Calculated properties

Formula; Space group; System; experiment; Theory; Remark; Result
B2NP; Pmn2_1, #31; -; -; rSCAN; -; E_f -0.39 eV per atom
brownmillerite barium indate; -; uniaxial strain ε = +1.2% along [100]; -; DFT (PBEsol); without LO-TO splitting; highest-frequency Γ mode without LO–TO splitting 636 cm⁻¹
La2Cu2In; Immm; -; La2Cu2In (P4/mbm): volume 24.39 Å³/atom (diffraction); PET-OMat-S (machine-learned potential); -; average volume per atom 24.0 A^3/atom
B1 zinc oxide; -; uniaxial strain ε = -0.75% along [001]; unstrained ZnO (hexagonal): band gap 3.3 eV (298 K, direct, approximate); DD-r2SCANH; -; theoretical band gap 3.17 eV
NaMgBO3; P-1; -; -; DFT (r2SCAN); -; electron effective mass m* 0.49 m_e
Zn3CaO4; Pm-3m, #221; -; -; DFT (LDA); -; E_f -1.93 eV per atom
Ga2AgS3I; Cm, #8; -; -; DFT (LDA); without LO-TO splitting; highest-frequency Γ mode without LO–TO splitting 369 cm⁻¹
CuLi2As; P6_3/mmc, #194; -; -; PET-OMat-S (machine-learned potential); -; average volume per atom 15.0 A^3/atom